Calculated properties

## tetragonal CuGaS2 [I-42d], cell parameters taken from CuGaSe2
optB88-vdW results
calculated E_gap: 0.00 eV
experiment: unstrained CuGaS2 (chalcopyrite, I-42d): band gap 2.38 eV (298 K)

## SnSi11 [Cm], -1.5% uniaxial strain along [001]
PBE0@PBE results
calculated E_gap: 1.57 eV

## cubic Na3Bi [Fm-3m]
PBE+D3(BJ) results
calculated E_gap: 0.00 eV
experiment: Na3Bi (P63/mmc): band gap 0.36 eV (film, 1 layer, 5 K, scanning tunnelling spectroscopy)

## K2TaNbO6 [R3m], -3% biaxial strain in the (11-20) plane
LDA results
calculated E_gap: 1.83 eV
experiment: unstrained KTa0.5Nb0.5O3 (alloy): band gap 3.6 eV